When SrMg2N2 [P-3m1] (-0.8% biaxial strain in the (0001) plane) is calculated with GGA-PBEsol, the electron effective mass is 0.20 mₑ.

When rhombohedral KYS$_2$ [R$\bar{3}$m] (+1.5% biaxial strain parallel to (0001), zero out-of-plane strain) is calculated with PW91, the energy relative to the unstrained structure is 3.931 meV/atom and the mean biaxial stress (tension positive) is 1.641 GPa.

When ε-TiH$_2$ is calculated with GGA-PBEsol, the longitudinal wave velocity of the polycrystalline aggregate is 6.838 km s⁻¹, the speed of sound (shear waves, polycrystal) is 2.551 km s⁻¹ and the Θ$_D$ (elastic) is 451.6 K.

Experiment gives CdTe (F-43m) at ambient pressure a hole mass of 0.72 mₑ (of the heavy hole). When zinc-blende CdTe (at 4.5 gigapascals) is calculated with GGA-PBE, the hole effective mass (harmonic mean over directions) is 0.167 mₑ.

In the lab, unstrained ZnS (zincblende, F-43m) shows a hole mass of 0.59 m_e (300 K). We ran GGA-PBEsol on cubic ZnS (+2% [110] uniaxial strain, lateral dimensions fixed) and found that its hole effective mass (harmonic mean over directions) is 0.355 mₑ and its energy relative to the unstrained structure is 2.257 meV/atom.

We ran GGA-PBE on tetragonal TiGa$_3$ [P4/mmm] and found that its N(E) within ~0.2 eV of E$_F$ is 0.673 states/eV per atom and its mean magnitude of the group velocity on the Fermi surface is 4.454 10⁵ m/s.

We ran GGA-PBEsol on trigonal AgCuRu [P3m1] (remark: doubtful) and found that its ρ$_{ab}$ (phonon-limited, 300 K) is 19.63 uOhm cm, its phonon-limited resistivity along the c axis at 300 K is 26.64 uOhm cm, its total EPC strength λ is 0.661 and its mean free path of electrons at 300 K is 4.351 nm.

When α-Sc is calculated with r²SCAN, the basal-plane ρλ is 15.03 10⁻¹⁶ Ω m² and the ρλ product along [001] is 5.087 10⁻¹⁶ Ω m².